Computed values

Cs₂SnF₃Br (#107) by GAM → mean electronic relative permittivity 2.719, long-wavelength refractive index (mean over directions) 1.649, birefringence (extraordinary less ordinary index) -0.068
TaVIr2O8 (Immm), -1% biaxial strain in the (001) plane by PBEsol+SOC → density of states within about 0.4 eV of the Fermi level 0.419 states/eV per atom, largest spin moment on one atom 1.027 μB, largest orbital moment on one atom, in size 0.018 μB
Ba₂ZnSn (#225) by PBEsol+D3(BJ) → bulk modulus 32 GPa
PtS (P42/mmc) by r2SCAN → volume 19 Å³/atom; vs measured: volume = 18.36 Å³/atom (diffraction)
In₃PAs₂ (#156) by rev-vdW-DF2 → formation energy -0.2 eV/atom
L12 TaRh₃ by WC → volume 14 Å³/atom; vs measured: volume = 14.38 Å³/atom (diffraction)
RbRhF₆ (#166) by SCAN+rVV10 → formation energy -2.1 eV/atom
ZrNb₂ReS₈ (#156) by r2SCAN (remark: doubtful: it includes the strain energy of another functional's geometry) → formation energy -1.1 eV/atom
Sc₂IrCu (#225), +0.8% biaxial strain in the (110) plane by r2SCAN → volume 17 Å³/atom
Ga₂Se₂S₃ (#12) by HSE06+D3(BJ) → calculated band gap 1.6 eV
Rb₂Mg₂H₄ClF (#139) by r2SCAN+D4 → mean electronic relative permittivity 3.050, long-wavelength refractive index (mean over directions) 1.746, birefringence (extraordinary less ordinary index) -0.065
Ta₂CrIr (#123) by BLYP → lowest optical phonon at the zone centre (negative if imaginary) 94.95 cm⁻¹